Computed values

Task: estimate the DFT (PBEsol) result for WSnGe₂O₈ (space group #10).
Answer: electronic DOS in a window of about ±0.4 eV centered on the Fermi energy 0.214 states/eV per atom

Q: What does DFT (PBE) give for Ge₂ZrTiO₆ (space group #107)?
A: The computed direct gap Eg,dir is 2.655 eV.

Task: estimate the r2SCAN meta-GGA result for BaNiGaF₇ (space group #15).
Answer: maximum site-projected spin moment 1.770 μB

Q: What does DFT (PBEsol) give for InScN₂ (space group #8) (remark: doubtful)?
A: The hole eff. mass (directional harmonic avg.) is 0.624 m_e.

Task: estimate the PBE+D3(BJ) result for TaMo₃S₆Se₂ (space group #6) (-2% biaxial strain in the (001) plane).
Answer: longest S–X distance (X = first-shell neighbor) 2.421 Å and out-of-plane strain ε⊥ for the (001) orientation 0.815 %

Q: What does SevenNet-l3i5 (machine-learned potential) give for Sr₂MnVO₆ (space group #123)?
A: The incompressibility is 133 GPa.

Task: estimate the DFT (PBEsol) result for NaCl-type yttrium arsenide (-0.75% uniaxial strain along [001]).
Answer: electronic DOS in a window of about ±0.2 eV centered on the Fermi energy 0.117 states/eV per atom, energy relative to the unstrained structure 0.915 meV per atom and uniaxial stress (+ tensile, − compressive) -1.538 GPa

Q: What does DFT (PBE) give for GeSi3O8 (space group Cmmm) (+1.5% biaxial strain in the (001) plane)?
A: The hole eff. mass (directional harmonic avg.) is 1.360 m_e.

Q: What does PET-OMAD-S (machine-learned potential) give for Ca₆PAsCl₆ (space group #123)?
A: The atomic volume is 25.8 Å^3/atom.

Task: estimate the r2SCAN meta-GGA result for AgCu₂Sn (space group #166).
Answer: atomic volume 15.8 Å^3/atom

Task: estimate the DFT (PBE) result for Pb₅SnS₄Se₂ (space group #12) (remark: doubtful: the gap is so narrow that the bands may be inverted).
Answer: hole eff. mass (directional harmonic avg.) 0.122 m_e

Experiment gives unstrained Gd2O3 (Ia-3) a band gap of 5.4 eV (at an unstated temperature).
Q: What does optB86b-vdW+U give for hexagonal gadolinium oxide (-4.5% uniaxial strain along [1-100])?
A: The computed energy gap is 3.90 eV.